Calculations on the (11$\bar{2}$0) surface plane of rhombohedral InBP$_2$ [R3m] (film thickness 3.7 Å) with DFT (PBE) yield an ionization potential of 5.4 eV.
Calculations on the (110) surface of half-Heusler ScNiSb [F-43m] (8.5 Å film) with DFT (PBEsol) yield an ionization potential of 3.9 eV.
With HSE06@PBE, we obtain for the (0001) surface of α-quartz GeO2 [P3221] (9.5 Å film) an ionization potential of 9.6 eV.
Calculations on the (010) surface plane of monoclinic Cd$_4$S$_3$Se [Cm] (film thickness 6.4 Å) with DFT (PBE) yield an ionization potential of 6.0 eV.
Calculations on the (001) surface plane of orthorhombic Ti$_3$O$_5$ (trititanium pentoxide) [Cmcm] (film thickness 5.0 Å) with DFT (PBEsol) yield an ionization potential of 4.7 eV.
Calculations on a thin (110)-oriented layer of MgTe (magnesium telluride) (thickness ≈ 12 Å, Se substituted for the outermost Te) with PW91 yield an ionization potential of 4.6 eV.
Calculations on the (010) surface plane of orthorhombic Al$_3$P$_2$As [Imm2] (film thickness 5.9 Å) with DFT (PBEsol) yield an ionization potential of 5.4 eV.
With hybrid DFT (HSE06), we obtain for the (100) surface of tetragonal SrTiO3 [I4/mcm] (8.2 Å film) an ionization potential of 7.2 eV. Measurements on SrTiO3 (cubic perovskite, Pm-3m) find an ionisation energy of 7.5 eV ((001) face, photoelectron spectroscopy).
Calculations on the (100) surface plane of monoclinic aluminum niobate [C2/m] (film thickness 17.4 Å) with DFT (PBEsol) yield an ionization potential of 7.7 eV.
Calculations on the (10$\bar{1}$0) surface plane of trigonal Sn$_3$SeTe$_2$ [P$\bar{3}$m1] (film thickness 15.1 Å) with DFT (LDA) yield an ionization potential of 4.5 eV.
With DFT (PBEsol), we obtain for the (110) surface plane of orthorhombic Hg$_2$SeTe [Pmc2$_1$] (film thickness 3.9 Å) an ionization potential of 5.2 eV.
With HSE06+D3(BJ), we obtain for the (100) surface of Lu4S5O [C2] (4.9 Å film) an ionization potential of 6.0 eV.
Calculations on the (11$\bar{2}$0) surface plane of rhombohedral germanium telluride (film thickness 6.2 Å) with DFT (PBEsol) yield an ionization potential of 4.8 eV.
Calculations on an isolated sheet of H$_2$MnO$_2$ with RPBE yield an ionization potential of 2.3 eV.
Calculations on the (010) surface plane of orthorhombic InGa$_2$As$_3$ [Cmc2$_1$] (film thickness 10.6 Å) with DFT (r2SCAN) yield an ionization potential of 5.1 eV.
Calculations on an isolated sheet of monoclinic Sn$_2$SSe$_3$ [Pm] (2-layer slab) with rev-vdW-DF2 (remark: doubtful) yield an ionization potential of 6.3 eV.
Calculations on the (010) surface plane of monoclinic InGaAlP$_3$ [Cm] (film thickness 6.0 Å) with WC yield an ionization potential of 5.4 eV.
Calculations on a sheet of BiSbTe3 [P2/m] (2 layers) with r2SCAN+D3(BJ) yield an ionization potential of 4.9 eV.
With DFT (PBE), we obtain for the (11$\bar{2}$0) surface plane of rhombohedral GaAlNP [R3m] (film thickness 3.5 Å) an ionization potential of 4.8 eV.
Calculations on the (010) surface plane of monoclinic Ga$_3$AlP$_2$As$_2$ [Cm] (film thickness 7.9 Å) with DFT (r2SCAN) yield an ionization potential of 5.5 eV.
With HSE06@PBE, we obtain for an isolated sheet of triclinic NbS$_2$Br$_2$ [P$\bar{1}$] (layer number N = 1) an ionization potential of 6.0 eV.
Calculations on an isolated sheet of epsilon-gallium selenide (layer number N = 1) with HSE06@PBE yield an ionization potential of 6.3 eV. In experiments on GaSe (P-6m2), the ionisation energy is 5.4 eV (ultraviolet photoemission in ultrahigh vacuum).
With DFT (PBE), we obtain for a sheet of WSeTe [P63mc] (2 layers) (remark: doubtful) an ionization potential of 5.2 eV.
With PBEsol+D3, we obtain for the (010) surface plane of monoclinic MgCd$_2$ZnS$_4$ [Cm] (film thickness 8.0 Å) an ionization potential of 6.3 eV.